DFT results

[r²SCAN+rVV10] Cl6 Cs2 Rb1 Zr1 (R3̄m): Nv at room temperature = 8.8e+20 cm⁻³
[r²SCAN+rVV10] Er1 Rb2 S4 Sm1 (P2/m): valence-band separation Ev1 − Ev2 = 0.00 eV
[r²SCAN+U] Ca1 F6 Na2 Ni1 (P2₁/c): magnitude of the Ca quadrupole coupling constant = 1.27 MHz, Ca NQR frequency ν_NQR (highest line) = 0.264 MHz, zz component of the Ni electric-field-gradient tensor in its principal axis system = -1.07 ×10²¹ V/m², asymmetry parameter of the electric field gradient at Ni = 0.58, magnitude of the Ni quadrupole coupling constant = 4.19 MHz, Ni NQR frequency ν_NQR (highest line) = 2.21 MHz
[r2SCAN] K6SrO4 (P63mc): average electron effective mass = 0.55 m₀
[r²SCAN+rVV10] As2 Hg1 (C2/m): heat of formation = 0.1 eV atom⁻¹
[r²SCAN+rVV10 shifted to the HSE06 gap] Rb2PdI2Cl2 (Pmm2): RI at 589 nm (along a) = 1.71, refractive index along the b axis at 589 nm = 2.13, refractive index at 589 nm for light polarized along c = 2.04
[r2SCAN] Mn6Ni16P7 (Fm-3m): atomic volume = 11 Å³/atom [measured: volume 11.57 Å³/atom (diffraction)]
[r2SCAN] Ca1 Mg2 Sn2 Sr1 (P3̄m1): Sn 5s electron count per atom (filled states) = 1.7, occupied Sn 5s band centre relative to EF = -7.56 eV, Sn 5p electron count per atom (filled states) = 4.5, occupied Sn 5p band centre relative to EF = -2.07 eV